{"formula": "Al2 As1 P1", "sg": "#160", "case": "under biaxial strain of +3% in the (0001) plane", "xc": "HSE06@PBE", "calculated minimum direct energy gap [eV]": 2.384}
{"formula": "Pb3SnTi2O9", "sg": "P4/mmm", "xc": "RPBE", "calculated minimum direct energy gap [eV]": 1.790}
{"formula": "Ge1 Si1", "sg": "#156", "case": "-1% uniaxial strain parallel to [1-100]", "xc": "GFN1-xTB (tight binding)", "calculated minimum direct energy gap [eV]": 1.190}
{"formula": "Li4 O6 Ta1 Y1", "sg": "#5", "case": "+1.6% uniaxial strain parallel to [100]", "xc": "DFT-r2SCAN", "calculated minimum direct energy gap [eV]": 4.551}
{"formula": "CdIn2Se4", "sg": "I-42m", "case": "at 1.5 GPa", "xc": "B3LYP", "calculated minimum direct energy gap [eV]": 1.834, "lab value": "CdIn2Se4 (pseudocubic, P-42m) at ambient pressure: smallest direct gap = 1.72 eV (300 K, optical)"}
{"formula": "Hf1 O4 Zr1", "sg": "#65", "case": "under 12 GPa", "xc": "GW (G0W0 from LDA)", "calculated minimum direct energy gap [eV]": 5.657}
{"formula": "Hg1 Mg2 Te6 Zn3", "sg": "#156", "xc": "HSE06@PBE", "calculated minimum direct energy gap [eV]": 1.348}
{"formula": "Al1 O6 Sc1 Y2", "sg": "#146", "case": "using the ScIn2AlO6 cell parameters", "xc": "DFT-PBE", "calculated minimum direct energy gap [eV]": 4.769}
{"formula": "Cd4 S5 Sr1", "sg": "#166", "case": "under 6 GPa", "xc": "DFT (LDA)", "calculated minimum direct energy gap [eV]": 0.644}
{"formula": "cubic RbPbBr3", "case": "using the CsPbBr3 cell parameters", "xc": "revPBE+D3(BJ)", "calculated minimum direct energy gap [eV]": 1.611}
{"formula": "Cd1 Cl2", "sg": "#166", "xc": "GW (G0W0 from PBE)", "calculated minimum direct energy gap [eV]": 5.569, "lab value": "band gap = 6.4 eV (single crystal, near-normal-incidence reflectance)"}
{"formula": "Ge1 Hf1 O4", "sg": "#115", "xc": "B3LYP", "calculated minimum direct energy gap [eV]": 2.773}